As1 Ca2 I1 (space group R-3m) / r2SCAN+rVV10 / hole effective mass in the ab plane: 1.4 mₑ / hole effective mass along [001]: 2.5 mₑ
Rh1 Sb1 Te1 (space group P21/c) / r²SCAN / d_NN(Rh–Sb): 2.62 Å / d_NN(Rh–Te): 2.65 Å
YScAg2 (space group P4/mmm) / r²SCAN / Bader volume averaged over Y sites: 16.2 Å^3 / Bader volume averaged over Sc sites: 13.1 Å^3 / Bader volume averaged over Ag sites: 29.2 Å^3
zircon (ZrSiO4) / GW (G₀W₀@r2SCAN) / theoretical band gap: 7.30 eV [experimental value: band gap 7.1 eV (estimate from synchrotron-excited luminescence spectra)]